{"compound": "TiVO4", "space_group": "Cmmm, No. 65", "system": "neutral vanadium vacancy, 24-atom cell", "method": "DFT (r2SCAN)", "density of states within about 0.4 eV of the Fermi level [states/eV per atom]": 0.196, "spin polarisation near the Fermi level [%]": -41.54, "net spin moment of the cell [μB]": 0.817, "largest spin moment on one atom [μB]": 0.088}
{"compound": "CeIr2Si2", "space_group": "I4/mmm", "system": "(100) surface, 6.1 Å film", "method": "DFT-PBEsol", "work function [eV]": 4.26}
{"compound": "Ti3VSi4", "space_group": "Pmmm, No. 47", "method": "MACE-MPA-0 (machine-learned potential)", "bulk modulus [GPa]": 138}
{"compound": "SrCeO3", "space_group": "P3m1, No. 156", "system": "(11-20) surface plane, 5.8 Å film", "method": "MACE-MPA-0 (machine-learned potential)", "surface energy [J/m²]": 0.84}
{"compound": "Co3Pd", "space_group": "Pmmm, No. 47", "method": "MEAM (force field)", "volume [Å³ per atom]": 12.2}
{"compound": "Co2Ag2Al3", "space_group": "Cm, No. 8", "system": "(010) surface plane, 4.3 Å film", "method": "PW91", "density of states within about 0.2 eV of the Fermi level [states/eV per atom]": 1.550}
{"compound": "ScCu2InO4", "space_group": "P-3m1", "system": "(11-20) surface, 4.8 Å film", "method": "DFT (LDA)", "electron affinity [eV]": 4.11}
{"compound": "wurtzite AlN", "space_group": "P63mc, No. 186", "method": "AM05", "theoretical band gap [eV]": 4.04, "measured": "band gap 6.2 eV (adamantine, 300 K)"}
{"compound": "MnAuZn2", "space_group": "P4/mmm", "system": "(110) surface, 7.8 Å film", "method": "DFT-PBEsol", "surface energy [J/m²]": 1.47}
{"compound": "W2SSe3", "space_group": "Pmc21", "system": "sheet, 2 layers", "method": "r2SCAN+D3(BJ)", "remark": "doubtful", "electron affinity [eV]": 4.13}
{"compound": "cryolite-type Na3ScCl6", "system": "(010) surface plane, 10.8 Å film", "method": "DFT-PBE", "surface energy [J/m²]": 0.25}
{"compound": "SnF4", "space_group": "I4/mmm", "method": "rev-vdW-DF2", "volume [Å³ per atom]": 13.4, "measured": "volume 13.01 Å³/atom (diffraction)"}
{"compound": "CuAu-I ordered InGaAs2", "space_group": "P-4m2, No. 115", "system": "neutral indium vacancy, 32-atom cell", "method": "DFT-PBEsol", "remark": "doubtful: the moment doesn't fit the electron count, so bands are partly filled on this k-mesh", "net spin moment of the cell [μB]": 0.849, "largest spin moment on one atom [μB]": 0.054}
{"compound": "AgMg2GaS4", "space_group": "Pmn21, No. 31", "system": "lithium atom occupying a silver lattice site, 1 in 4", "method": "PBE0@PBE", "theoretical widest gap near the Fermi level [eV]": 4.285, "theoretical gap between filled and empty levels [eV]": 4.285}
{"compound": "L12 PdPt3", "method": "SevenNet-0 (machine-learned potential)", "volume [Å³ per atom]": 15.6}
{"compound": "VNbO4", "space_group": "P-421m, No. 113", "method": "DFT-PBE", "density of states within about 0.4 eV of the Fermi level [states/eV per atom]": 0.376, "spin polarisation near the Fermi level [%]": 87.94, "largest spin moment on one atom [μB]": 1.679}
{"compound": "WCrSi4", "space_group": "Cmmm, No. 65", "system": "(100) surface plane, 4.5 Å film", "method": "PET-OMat-S (machine-learned potential)", "surface energy [J/m²]": 1.89}
{"compound": "Sn3GeSi2N8", "space_group": "Pm, No. 6", "system": "neutral nitrogen vacancy (site 3 of 8), 28-atom cell, from the pure elements", "method": "PBE+D3", "remark": "doubtful: it includes the strain energy of another functional's geometry", "formation energy [eV]": 1.89}
{"compound": "Cd2Br3Cl", "space_group": "Fmm2", "method": "RPBE+D3", "electron effective mass [electron masses]": 0.33}
{"compound": "Sc2TaNbO8", "space_group": "P2", "method": "DFT (LDA)", "remark": "doubtful: it includes the strain energy of another functional's geometry", "formation energy [eV per atom]": -3.53}
{"compound": "ZrGa2", "space_group": "Cmmm, No. 65", "system": "zinc atom occupying a gallium lattice site (site 2 of 3), 4.17% Zn", "method": "DFT-PBE", "density of states within about 0.4 eV of the Fermi level [states/eV per atom]": 0.381}
{"compound": "SiP2", "space_group": "Pbam, No. 55", "system": "neutral silicon self-interstitial, 48-atom cell, P-rich", "method": "SevenNet-0+D3(BJ) (machine-learned potential)", "formation energy [eV]": 0.79}
{"compound": "Mg2GaAl3O8", "space_group": "C2/m, No. 12", "system": "neutral aluminum vacancy (4-fold site), 28-atom cell", "method": "DFT-PBE", "net spin moment of the cell [μB]": 3.001, "largest spin moment on one atom [μB]": 0.688}
{"compound": "MgCdZnO3", "space_group": "P1, No. 1", "system": "chlorine atom occupying an oxygen lattice site (next to 1 Cd and 3 Mg), 1 in 12", "method": "DFT-PBE", "theoretical widest gap near the Fermi level [eV]": 0.767, "theoretical gap between filled and empty levels [eV]": 0.000}
{"compound": "epsilon-TiH2", "space_group": "I4/mmm, No. 139", "system": "(101) surface plane, 7.6 Å film", "method": "DFT-PBEsol", "surface energy [J/m²]": 1.53}
{"compound": "Ca2N", "system": "(11-20) film, about 9 Å thick, with Sr for the outermost Ca", "method": "rVV10", "work function [eV]": 2.60}
{"compound": "BP", "space_group": "P63/mmc, No. 194", "system": "two-dimensional (2D) nanosheet, 1 layer", "method": "DFT (LDA)", "ionization energy [eV]": 5.28}
{"compound": "LiLa5Si4", "space_group": "Amm2", "method": "r2SCAN+D3(BJ)", "remark": "doubtful: it includes the strain energy of another functional's geometry", "formation energy [eV per atom]": -0.60}
{"compound": "CoAuGeSi", "space_group": "Pmn21, No. 31", "method": "DFT-PBE", "remark": "doubtful: it includes the strain energy of another functional's geometry", "formation energy [eV per atom]": -0.04}
{"compound": "TiWO5", "space_group": "Pmn21", "system": "(100) surface, 7.6 Å film", "method": "DFT (r2SCAN)", "remark": "doubtful: it includes the strain energy of another functional's geometry", "surface energy [J/m²]": 0.59}
{"compound": "MgLaGa", "space_group": "P31m, No. 157", "system": "neutral magnesium-on-lanthanum antisite, 27-atom cell, from the pure elements", "method": "DFT (LDA)", "remark": "doubtful: it includes the strain energy of another functional's geometry", "formation energy [eV]": 1.16}
{"compound": "HfZrO4", "space_group": "P21/m, No. 11", "system": "(010) surface plane, 3.6 Å film", "method": "HSE06@PBE", "theoretical smallest direct gap [eV]": 5.495}